Simulation summary

monoclinic cadmium metatantalate (CdTa2O6) (C2/m, no. 12); GGA-PBEsol; volume 13.3 Å³/atom
tetragonal tin monosulfide (SnS) (I4/m, no. 87); HSE; volume 31.0 Å³/atom; vs experiment: SnS (Pnma): volume 24.19 Å³/atom (diffraction)
CaHF (F-43m); TM; volume 13.3 Å³/atom
TmNi2P2 (I4/mmm); PBEsol+U; volume 13.7 Å³/atom